Simulation summary

r²SCAN+rVV10 run on Ta4GeB (P4/mcc) finished: calculated bandgap energy = 0.00 eV
HSE run on CsBS2 (Immm) finished: calculated bandgap energy = 3.70 eV
r²SCAN run on Zn15Ir (P-6m2) finished: calculated bandgap energy = 0.00 eV
HSE run on SnCaN2 (Pna2_1) finished: calculated bandgap energy = 2.49 eV [experiment: SnCaN2 (R-3m): band gap = 2.3 eV (UV-vis diffuse reflectance)]
HSE06+D3 run on Pd8SnSe15O40 (P1) finished: calculated bandgap energy = 2.56 eV
HSE run on Bi4PbS7 (Cm) finished: calculated bandgap energy = 1.49 eV
GGA-PBEsol run on Zr2GeAsTe2 (P-4m2) finished: calculated bandgap energy = 0.00 eV
HSEsol run on AlIn7As8S32 (I-4) finished: calculated bandgap energy = 2.91 eV
HSE run on Al2GeO5 (Cmcm) finished: calculated bandgap energy = 6.02 eV
r²SCAN run on NdZnGe (P63/mmc) (remark: 4f levels left out) finished: calculated bandgap energy = 0.00 eV
HSE run on CeBa2Li2O5 (C2/m) finished: calculated bandgap energy = 4.22 eV
DD-r²SCANH with spin-orbit coupling run on lanthanum(III) formate (R3m) finished: calculated bandgap energy = 8.10 eV
HSE run on Ce2SiBr2 (R-3m) finished: calculated bandgap energy = 0.70 eV
HSE run on arsenic monosulfide (C2/c) finished: calculated bandgap energy = 2.37 eV [experiment: As4S4 (α-realgar, P21/c): band gap = 2.4 eV]
HSE run on LaTlTe2 (R-3m) finished: calculated bandgap energy = 1.35 eV
r²SCAN+rVV10 run on K2MoF5 (C2/c) finished: calculated bandgap energy = 2.52 eV
r²SCAN+rVV10 run on Zn3CuLa (Cmcm) finished: calculated bandgap energy = 0.00 eV
r²SCAN run on Au2Ta (Immm) finished: calculated bandgap energy = 0.00 eV
DD-RSH-CAM with spin-orbit coupling run on InCdAsS (R3m) finished: calculated bandgap energy = 0.97 eV
HSE06+D3 run on BiGaSe3 (Pm) finished: calculated bandgap energy = 1.86 eV
r²SCANh run on ZrSi26C27 (F-43m) finished: calculated bandgap energy = 2.35 eV
HSE run on Hf3Al4C6 (R-3m) finished: calculated bandgap energy = 0.00 eV
r²SCAN run on TcCu8Ag16P7Se32 (P1) finished: calculated bandgap energy = 0.62 eV
HSEsol run on CoTi7C16O48 (P-1) finished: calculated bandgap energy = 1.03 eV